AlHBr_ads → AlBr_ads + H_ads on aluminum-terminated Al$_3$Ta(110) by harmonic transition-state theory on optB88-vdW//rev-vdW-DF2 (remark: the same calculation in rev-vdW-DF2 missed its lab check on barriers) → log10 of the forward rate constant in s⁻¹ (200 °C) 7.0, log10 of the forward rate constant in s⁻¹ (300 °C) 8.1, log10 of the forward rate constant in s⁻¹ (400 °C) 8.9
Ir(cyclo[CH2CH2CHCHCH2CHCHCH]) adsorbed on Al/Ir-terminated IrAl(110) by rev-vdW-DF2 → net Bader charge on the adsorbate -0.48 e, work function change on adsorption (one adsorbate per 1.02 nm²) -1.31 eV, highest harmonic wavenumber of the adsorbate 3049 cm-1
zinc-blende BN, substitutional chlorine on the nitrogen site by DD-RSH-CAM → transition level above valence band (+2/+1) 5.04 eV, transition level below conduction band (+2/+1) 1.50 eV, transition level above valence band (+1/0) 5.59 eV, transition level below conduction band (+1/0) 0.95 eV
an isolated pair of neutral Ag and W atoms, lowest electronic state found, the interaction energy over the bare nuclei's repulsion by scalar-relativistic r2SCAN (remark: not checked against measurements; lacks spin-orbit coupling, which matters here) → screening function (1.8 Å apart) 0.000219, screening function (2 Å apart) 5.94e-05, screening function (2.2 Å apart) -2.26e-05, screening function (2.4 Å apart) -6.23e-05
bare (0001) surface of α-Al$_2$O$_3$, reaction Al* + Hhfac(g) → Al(hfac)* + H* (on O) at a top Al atom (originally bonded to 3 O), surface area of 1.37 nm² per cell by rev-vdW-DF2//r2SCAN+rVV10 (remark: not checked against measurements) → reaction energy of the ligand's uptake -2.71 eV
L12 LaPb3 (space group Pm-3m) by DFT (PBEsol) → lattice constant a 4.882 Å; vs observed: a = 4.905 Å
BC* dissociation into B* and C* on Ir(111) by rev-vdW-DF2 → B-C distance in the transition state (breaking bond) 2.16 Å, magnitude of the transition state's imaginary frequency (rigid slab) 334 cm-1, net Bader charge on the adsorbate in the transition state 0.03 e, zero-point correction to the forward barrier -0.03 eV
amorphous In-Ga-Zn-O (In:Ga:Zn = 2:2:1), O atom (neighbours Ga at 1.84 Å (which has 4 O), In at 2.20 Å (6 O), In at 2.32 Å (6 O), In at 2.40 Å (5 O)), quenched, defect-free, sample ID 3, 1 eV broadening applied, energy calibrant: measured ZnO peak by r2SCAN with a full core hole (remark: such values missed their lab check; a learned potential made the glass) → onset of the O K-edge absorption (where the cross-section reaches 0.25 Mb) 531.79 eV, centroid of the O K-edge absorption (over 528 to 548 eV) 538.25 eV, peak energy of the O K-edge absorption (1st of 3 peaks) 533.2 eV, peak energy of the O K-edge absorption (2nd of 3 peaks) 538.2 eV, peak energy of the O K-edge absorption (3rd of 3 peaks) 544.8 eV
amorphous Si$_3$N$_4$ with surface densities of 4.3 NH$_2$ and 4.3 NH per nm², reaction N-H* + TiBr4 → N-TiBr3* + HBr, A = 1.16 nm² per cell by rev-vdW-DF2//r2SCAN+rVV10 (remark: not checked against measurements; its edge-sharing tetrahedra may be unusually reactive; one patch of a glass that a learned potential made; the adsorbed by-product has given its proton to another atom; the slab has a lower form) → reaction energy (from the separated reactants to the adsorbed products) -0.97 eV, desorption energy of the gaseous product 0.72 eV
disordered RuO$_2$ adlayer on Ru(0001) with surface OH coverage of 3.8 per nm² (model of native RuOx on Ru), reaction O-H* + Ru(EtCp)2 → O-Ru(EtCp)* + EtCpH (Ru(EtCp)2 = bis(ethylcyclopentadienyl)ruthenium) at a full inhibitor layer of (dimethylamino)trimethylsilane (bound by SiMe3(NMe2) + H* → SiC3H9* + C2H7N; 2.5 per nm²), 1.57 nm² supercell, gas pressure 10 Pa by transition-state theory on rev-vdW-DF2//r2SCAN+rVV10 (remark: not checked against measurements; a lower path may exist; a surface atom is drawn up, over an unknown barrier; an unconfirmed saddle; its electronic state is in doubt; one patch of a glass that a learned potential made; with estimated vibrations) → Arrhenius activation energy of the reaction from the adsorbed state (250 °C) 3.34 eV, log10 of the rate constant of the reaction from the adsorbed state in s⁻¹ (250 °C) -19.5, log10 of the reverse rate constant in s⁻¹ (250 °C) 5.9, log10 of the reaction probability per collision (250 °C) -32.8
hexagonal TaSi$_2$ (space group P6$_2$22), nickel diffusion via vacancies, occupying the Ta lattice site, associated with a missing Ta atom by r2SCAN meta-GGA (remark: not checked against measurements; an upper bound; activation energies built on it missed their lab check) → migration barrier (along [001]) 5.23 eV, upper bound on the migration barrier (in all three dimensions) 5.52 eV, top of the highest hop in which the guest moves (above the lowest guest-vacancy pair) 3.11 eV
HCO adsorbed on Mo(110) precovered with 8.9 Cl per nm², 1.12 nm² cell by rev-vdW-DF2 → net Bader charge on the adsorbate -1.10 e, work function change on adsorption -0.02 eV, highest harmonic wavenumber of the adsorbate 2932 cm-1